DFT results

At the optB88-vdW level, hexagonal C2 Hf1 Si1 [P6<sub>3</sub>mc, hexagonal] shows a mean electron mass of 0.32 m_e.
According to DFT (PBEsol), ScInN2 [P4/mmm] has a mean electron mass of 0.11 m_e.
At the DFT (PBE) level, hexagonal Co1 Dy3 Ga1 Se7 [P6<sub>3</sub>, hexagonal] shows a lattice constant a of 9.954 Å and a lattice constant c of 6.499 Å.
According to DFT (LDA), orthorhombic Cu6 Mo1 Zr1 [Pmm2, orthorhombic] has a density of states within about 0.2 eV of the Fermi level of 0.431 states/eV per atom.
According to PET-MAD-S 1.6 (machine-learned potential), cubic Al1 F3 [Pm-3m, cubic] has a volume of 11.7 Å³/atom. Experiment gives Al1 F3 (R-3c) a volume of 10.92 Å³/atom (diffraction).
According to DFT (PBE), HfV2O6 [C222] (no spin) has a density of states within about 0.2 eV of the Fermi level of 0.697 states/eV per atom and an energy relative to the ferromagnetic start of 116.8 meV per V atom.
At the MACE-MPA-0 (machine-learned potential) level, CCr2 [P-3m1] shows a volume of 9.7 Å³/atom.
According to SevenNet-0 (machine-learned potential), KScHf2O6 [Amm2] has a lowest optical phonon at the zone centre (negative if imaginary) of -44.21 cm⁻¹.